Calculated properties

Within optB88-vdW, PtOS (P4/nmm) is found to have a volume of 13.1 Å³ per atom.
Within SevenNet-l3i5 (machine-learned potential), NaSr2TaS6 (Fm-3m) is found to have a volume of 25.0 Å³ per atom.
Within GFN1-xTB (tight binding), TaNb3Se8 (P2/m) (under biaxial strain of +0.5% in the (100) plane) is found to have a volume of 18.5 Å³ per atom.
Ga8Te4Se3S (P3m1) was studied in r2SCAN+D3(BJ), where its volume equals 26.9 Å³ per atom.
perovskite KZnF3 (Pm-3m) was studied in PET-OMat-S (machine-learned potential), where its volume equals 14.1 Å³ per atom. Experimentally, it has a volume of 13.29 Å³/atom (diffraction).
tungsten mononitride (WN) (I4/mmm) (under biaxial strain of +1.2% in the (001) plane) was studied in PET-OMAD-S (machine-learned potential), where its volume equals 11.7 Å³ per atom. When unstrained WN (P-6m2) is measured, the volume is 10.23 Å³/atom (diffraction).
In2NAs (I-42d) was studied in PBEsol, where its volume equals 20.8 Å³ per atom.
Within PET-OMat-S (machine-learned potential), Sc3InAlN5 (Imm2) (under biaxial strain of -0.75% in the (001) plane) is found to have a volume of 11.1 Å³ per atom.